Crystal, Symmetry, System, Method, Remark, Result, expt.
lanthanum metal (La), "Fm-3m, No. 225", at 8 GPa, rSCAN, -, density of states within about 0.2 eV of the Fermi energy 1.542 states/eV per atom; avg. Fermi velocity vF 5.764 10⁵ m/s, -
Li2GaAlO4, C2/m, -, PBE+D3, -, hole conductivity effective mass (directional harmonic mean) 1.148 m0, -
paraelectric lithium metaniobate, -, -, r2SCAN+D3(BJ), -, calculated electronic band gap 3.01 eV, "LiNbO3 (trigonal, R3c): band gap 4.2 eV (single crystal)"
PtNiAs, "P4/nmm, No. 129", -, PET-OMat-S (machine-learned potential), -, lowest optical-branch frequency at the BZ center (negative for an imaginary mode) 31.03 cm^-1, -
AlCu, "Cmmm, No. 65", -, vdW-DF-C09, -, mean atomic volume 13.5 Å3/atom, AlCu (C2/m): volume 14.03 Å³/atom (diffraction)
InAl6P2Sb5, "R3m, No. 160", on the lattice of InGa6P2Sb5, DFT-LDA, -, calculated electronic band gap 0.00 eV, -
HfZr2Nb2N5, R3m, "+1.6% biaxial strain in the (0001) plane, other dimensions held", r²SCAN, -, mean nearest-neighbour distance 2.259 angstrom; shortest N–neighbor distance in the first coordination shell 2.230 angstrom; d_max from N to its first coordination shell 2.344 angstrom, -
tungsten(IV) selenide (WSe2), -, ultrathin sheet, GGA-PBEsol, -, mean nearest-neighbour distance 2.542 angstrom; thickness d from the bottommost to the topmost atom 3.463 angstrom; length of lattice vector a 3.224 angstrom; avg. NN distance at the W site (6 neighbors) 2.542 angstrom, -
PbBi, "P-6m2, No. 187", -, GGA-PBE, -, mean atomic volume 31.9 Å3/atom, -
Al3Fe, Pm-3m, -, GGA-PBE, doubtful, c44 86.99 GPa; Poisson's ratio (Voigt–Reuss–Hill average) 0.279; longitudinal wave speed cL in a polycrystal 7.291 km s⁻¹; shear sound speed (polycrystalline) 4.035 km s⁻¹; Debye temperature from elastic constants 558.8 K, -
ScAl2BN4, "Pm, No. 6", -, GGA-PBE, -, hole conductivity effective mass (directional harmonic mean) 2.529 m0, -
In2Ga3As5, "R3m, No. 160", "+3% biaxial strain in the (0001) plane, other dimensions held", GGA-PBEsol, -, energy difference ΔE with respect to the unstrained lattice 18.85 meV/atom; mean in-plane normal stress in the tension-positive convention 3.869 GPa, -
Ca2HgB2O6, "R-3m, No. 166", -, GGA-PBEsol, -, calculated electronic band gap 1.22 eV, -
AuLiSe, "P4/mmm, No. 123", -, PET-OMAD-S (machine-learned potential), -, formation enthalpy -0.31 eV atom⁻¹, -
Mg2GeSiN4, "Pc, No. 7", -, DFT-LDA, -, mean atomic volume 11.1 Å3/atom, -
MnP-type FeAs, Pnma, "+1.5% biaxial strain in the (100) plane, other dimensions held", LAK, doubtful, density of states within about 0.2 eV of the Fermi energy 0.078 states/eV per atom, -
Li2WO4, Fd-3m, +2.4% biaxial strain in the (001) plane, SevenNet-l3i5 (machine-learned potential), -, energy difference ΔE with respect to the unstrained lattice 3.433 meV/atom; mean in-plane normal stress in the tension-positive convention 1.917 GPa, -
Re3Se5S, -, ultrathin sheet, DFT-LDA, doubtful: it includes the strain energy of another functional's geometry, formation enthalpy -0.17 eV atom⁻¹, -
Mg2SiGeO6, R3, -, vdW-DF-cx, -, calculated Eg (direct) 4.593 eV, -
Sn2SeTe, -, "ultrathin sheet, +3% biaxial strain in its plane", GLLB-SC, -, hole conductivity effective mass (directional harmonic mean) 0.141 m0, -
SrLuCuS3, Cmcm, -, r²SCAN, -, calculated Eg (direct) 1.748 eV, -
rock-salt AgCl, Fm-3m, -, GGA-PBE, -, low-frequency dielectric constant 14.9, static permittivity 10.9 (long-wave electrical value)
SiS2-type beryllium dichloride, -, +4.5% uniaxial strain along [001], DFT-LDA, -, average electron effective mass 0.37 m0, -
TiSi3C4, P3m1, +1.6% biaxial strain in the (0001) plane, GGA-PBEsol, -, calculated electronic band gap 0.83 eV, -
rutile molybdenum(IV) oxide, "P42/mnm, No. 136", on the lattice of PtO2, GGA-PBEsol, -, magnetic moment 0.62 μ_B/atom, -
CaPbZr2O6, "P4/mmm, No. 123", -, SevenNet-0+D3(BJ) (machine-learned potential), without LO-TO splitting, highest Γ-point phonon frequency 832 cm^-1, -
Ti2WGe6, "C222, No. 21", +3% biaxial strain in the (001) plane, MACE-MPA-0 (machine-learned potential), -, mean atomic volume 16.4 Å3/atom, -
Nb2TiWO8, "Cm, No. 8", "+1.5% uniaxial strain along [001], other dimensions held", GGA-PBE, -, calculated electronic band gap 0.00 eV, -
scandium orthoaluminate (ScAlO3), "P3m1, No. 156", at 10 GPa, B3PW91, -, calculated electronic band gap 6.11 eV, -
CrNiSe2, "P-3m1, No. 164", -, GGA-PBE, -, magnetic moment 0.56 μ_B/atom, -
WRe2S3Se3, -, "ultrathin sheet, +2% biaxial strain in its plane", GGA-PBEsol, doubtful, VBM depth below vacuum 4.60 eV, -
CuPt-ordered Ga2AsSb, -, +3% uniaxial strain along [0001], r²SCAN, -, mean ε_trans -0.490 %, -